Simulation summary

crystal	symmetry	functional	result	experiment
mercury indium sulfide HgIn2S4	I-4, tetragonal	r2SCAN	average volume per atom 26.2 A^3/atom	HgIn2S4 (Fd-3m): volume 22.57 Å³/atom (diffraction)
Y2AgCd intermetallic	P4/mmm, tetragonal	r2SCAN	Drude plasma frequency calculated with r2SCAN 4.24 eV; electrical resistivity of a square nanowire 8 nm wide at room temperature (r2SCAN) 43.4 μΩ·cm; ρ_ph(77 K) from Ziman's formula with r2SCAN 7.15 μΩ·cm; phonon-limited temperature coefficient of resistivity α (r2SCAN, 300 K) 0.34 % per K; Drude scattering time τ at room temperature 8.1 fs; resistivity ratio of the least conductive to the most conductive direction at the r2SCAN level 1.04	-
magnesium platinum silicide MgPtSi	Pnma, orthorhombic	r²SCAN+rVV10	total magnetic moment per atom 0.00 μB per atom	-
tin selenide SnSe	Pmn21, orthorhombic	r2SCAN	m_e* 0.22 m_e	-
nickel gallium antimonide NiGaSb	F-43m, cubic	r2SCAN	average volume per atom 17.6 A^3/atom	-
pyrite-type Bi2Pt	-	r2SCAN	average volume per atom 25.9 A^3/atom	volume 25.09 Å³/atom (diffraction)
strontium titanium niobium oxide Sr3TiNb2O10	Cmcm, orthorhombic	r2SCAN	average volume per atom 13.2 A^3/atom	-
thorium zinc phosphide ThZnP2	P3m1, trigonal	HSE06	calculated E_g^dir 1.62 eV; ρ_calc 6.22 g/cm3	-
sodium tin oxide Na6SnO5	I4mm, tetragonal	HSE06	ΔE_f -1.47 eV atom⁻¹	-
FeB-type ZrGe	-	PBEsol	300 K nanowire resistivity for a square cross section 8 nm on a side 65.9 μΩ·cm	-
tetragonal YSi2	-	r²SCAN+rVV10	average volume per atom 19.0 A^3/atom	YSi2 (P6/mmm): volume 17.53 Å³/atom (diffraction)
sodium copper zinc telluride Na2Cu2ZnTe3	Imm2, orthorhombic	r2SCAN	average volume per atom 24.3 A^3/atom	-